When ruthenium tetroxide (I-42m) is calculated with PET-OMat-S+D3(BJ) (machine-learned potential), the atomic volume is 16 A^3/atom.
We ran LDA on A15 Cr3Os (remark: doubtful: the average over energy may be far from the value at the Fermi level itself, and can even change the other way) and found that its mean density of states in a window of roughly ±0.2 eV centred on EF is 1.352 states/eV per atom.
When Co2ZrSi2 (I4/mmm) (+1.5% biaxial strain in the (100) plane) is calculated with HSEsol, the calculated VBM–CBM gap is 0.0 eV.
We ran r2SCAN on Ga5PAs3Sb (Imm2) and found that its formation enthalpy is -0.4 eV per atom.
Measurements on unstrained Ni3Co (alloy, Fm-3m) find an ordered moment of 1.9 μB (for Co, neutron diffuse scattering). We ran HSE06 on Ni3Co (P63/mmc) (+2.4% biaxial strain parallel to (0001)) (remark: doubtful: the cells may be in different spin or electronic states, so their differences needn't come from the stated change) and found that its mean density of states in a window of roughly ±0.2 eV centred on EF is 0.411 states/eV per atom, its spin polarization P close to the Fermi level is -52.51 % and its largest local magnetic moment (spin contribution) is 2.145 μ_B.
We ran MACE-MPA-0 (machine-learned potential) on Al3SiCP2N (Cm) and found that its atomic volume is 15 A^3/atom.
We ran PBEsol on FeCo4AgGa2 (P4/mmm) and found that its total magnetic moment per atom is 0.8 μB per atom.
We ran HSE06 on Mn2Fe3Pt2Pd (Pmm2) (remark: not the ground state) and found that its calculated VBM–CBM gap is 0.0 eV.
We ran MS0 on CdZn4O5 (I4/mmm) (remark: doubtful: it includes the strain energy of another functional's geometry) and found that its formation enthalpy is -1.2 eV per atom.
We ran rVV10 on TiSHBr (R3m) (remark: without LO-TO splitting) and found that its top zone-centre optical mode is 1101 1/cm.
We ran rVV10 on XeC2O4F2 (C2/m) and found that its calculated VBM–CBM gap is 3.1 eV.
We ran r2SCAN+D3(BJ) on W3MoS8 (Imm2) (-3% biaxial strain parallel to (010)) and found that its mh* (harmonic average over directions) is 0.814 m₀, its ΔE vs. the undeformed cell is 33.37 meV/atom and its avg. in-plane stress (+ = tension) is -10.29 GPa.
When Al6Se5S (P3m1) (under 1 GPa pressure) is calculated with revPBE0, the calculated lowest direct bandgap is 3.901 eV.
Experimentally, V3Au (Pm-3n) has a band gap of 0 eV (A15, a metal, no gap). We ran PBEsol+SOC on A15 V3Au (Pm-3n) and found that its calculated VBM–CBM gap is 0.0 eV.
When Mn2Ni3AlS8 (R-3m) is calculated with PBEsol, the mean density of states in a window of roughly ±0.4 eV centred on EF is 0.561 states/eV per atom, the spin polarization P close to the Fermi level is -13.27 % and the largest local magnetic moment (spin contribution) is 2.778 μ_B.
We ran PBEsol on CsCdIrCl6 (P312) and found that its atomic volume is 31 A^3/atom.
We ran PBEsol on Ti2RuNi2Al5 (P4/mmm) and found that its mean density of states in a window of roughly ±0.2 eV centred on EF is 0.642 states/eV per atom, its G_VRH is 75.61 GPa, its Young's modulus E in the Hill approximation is 193.5 GPa, its elastic stiffness constant C11 is 231.9 GPa, its elastic stiffness constant C12 is 98.88 GPa and its elastic stiffness constant C13 is 123.0 GPa.
We ran r2SCAN-L on PbLiSeF (P4/nmm) and found that its atomic volume is 19 A^3/atom.
When YHf2Al4 (I4/mmm) is calculated with WC, the mean density of states in a window of roughly ±0.2 eV centred on EF is 0.804 states/eV per atom.
We ran PBEsol on Li2MnSnSe4 (I-4) and found that its atomic volume is 25 A^3/atom.
When Li2MgSnTe4 (I-4) is calculated with r2SCAN (remark: doubtful), the CBM effective mass is 0.61 m₀.
We ran HSE06 on VNiSi (P63/mmc) and found that its atomic volume is 12 A^3/atom.
We ran MS-B86bl on MoVPt2Te8 (P2) (remark: doubtful) and found that its mean density of states in a window of roughly ±0.4 eV centred on EF is 0.352 states/eV per atom, its spin polarization P close to the Fermi level is -10.01 % and its largest local magnetic moment (spin contribution) is 1.677 μ_B.
We ran r2SCAN on ZrPd (P4/nmm) (using the NbPd cell parameters) and found that its mean density of states in a window of roughly ±0.2 eV centred on EF is 0.720 states/eV per atom, its G_VRH is 62.22 GPa, its Young's modulus E in the Hill approximation is 169.9 GPa, its elastic stiffness constant C11 is 245.9 GPa, its elastic stiffness constant C12 is 210.9 GPa and its elastic stiffness constant C13 is 167.8 GPa.